DFT results

Na3Al(PO4)2 (C2/m) by r²SCAN -> first-order pressure coefficient of the electronic gap 71.5 meV/GPa, computed change in band gap per unit volumetric strain -6.65 eV, computed direct band gap deformation potential ∂Eg,dir/∂ln V -6.88 eV, bulk modulus of elasticity 93.1 GPa
C9H9Br3N2O3 (P-1) by r2SCAN+rVV10 -> first-order pressure coefficient of the electronic gap -76.5 meV/GPa, computed change in band gap per unit volumetric strain 0.92 eV, computed direct band gap deformation potential ∂Eg,dir/∂ln V 0.68 eV, bulk modulus of elasticity 12.0 GPa
MgRuF6 (R-3) by r²SCAN -> first-order pressure coefficient of the electronic gap 8.9 meV/GPa, computed change in band gap per unit volumetric strain -0.22 eV, computed direct band gap deformation potential ∂Eg,dir/∂ln V 0.16 eV, volume scaling exponent of the magnetic moment 0.01, bulk modulus of elasticity 24.4 GPa
Na2ThF6 (P321) by r²SCAN -> first-order pressure coefficient of the electronic gap 13.9 meV/GPa, computed change in band gap per unit volumetric strain -0.78 eV, computed direct band gap deformation potential ∂Eg,dir/∂ln V -0.68 eV, bulk modulus of elasticity 55.9 GPa
Na5Eu4Si4O16F (I-4) by r²SCAN -> first-order pressure coefficient of the electronic gap 13.4 meV/GPa, computed change in band gap per unit volumetric strain -1.39 eV, volume scaling exponent of the magnetic moment 0.17, bulk modulus of elasticity 104 GPa
Nd3CoAlS7 (P6_3) by r²SCAN (remark: 4f levels left out; 4f moments left out) -> first-order pressure coefficient of the electronic gap -48.9 meV/GPa, computed change in band gap per unit volumetric strain 3.09 eV, computed direct band gap deformation potential ∂Eg,dir/∂ln V 3.09 eV, volume scaling exponent of the magnetic moment -0.01, bulk modulus of elasticity 63.2 GPa
Na3Bi (Fm-3m) by r2SCAN+rVV10 -> first-order pressure coefficient of the electronic gap 141 meV/GPa, computed change in band gap per unit volumetric strain -3.10 eV, computed direct band gap deformation potential ∂Eg,dir/∂ln V -3.10 eV, bulk modulus of elasticity 22.0 GPa
CaY2MoO6 (P1) by r2SCAN+U -> first-order pressure coefficient of the electronic gap -3.0 meV/GPa, computed change in band gap per unit volumetric strain 0.40 eV, computed direct band gap deformation potential ∂Eg,dir/∂ln V 0.40 eV, volume scaling exponent of the magnetic moment 0.15, bulk modulus of elasticity 135 GPa
LiFeO2 (Pna2_1) by r2SCAN+U -> first-order pressure coefficient of the electronic gap 1.9 meV/GPa, computed change in band gap per unit volumetric strain -0.17 eV, computed direct band gap deformation potential ∂Eg,dir/∂ln V 0.08 eV, volume scaling exponent of the magnetic moment 0.07, bulk modulus of elasticity 87.3 GPa; vs lab value: LiFeO2 (disordered rock salt, Fm-3m): bulk modulus = 152.8 GPa (300 K, synchrotron powder XRD)
Rb2GeB4O9 (P2_1) by r²SCAN -> first-order pressure coefficient of the electronic gap 76.4 meV/GPa, computed change in band gap per unit volumetric strain -2.99 eV, computed direct band gap deformation potential ∂Eg,dir/∂ln V -3.26 eV, bulk modulus of elasticity 39.1 GPa
Ca10V6O25 (P-6) by r²SCAN -> first-order pressure coefficient of the electronic gap -6.3 meV/GPa, computed change in band gap per unit volumetric strain 0.37 eV, computed direct band gap deformation potential ∂Eg,dir/∂ln V 0.29 eV, bulk modulus of elasticity 58.4 GPa
RbPb (I41/acd) by r²SCAN -> first-order pressure coefficient of the electronic gap 86.2 meV/GPa, computed change in band gap per unit volumetric strain -0.99 eV, computed direct band gap deformation potential ∂Eg,dir/∂ln V 2.01 eV, bulk modulus of elasticity 11.5 GPa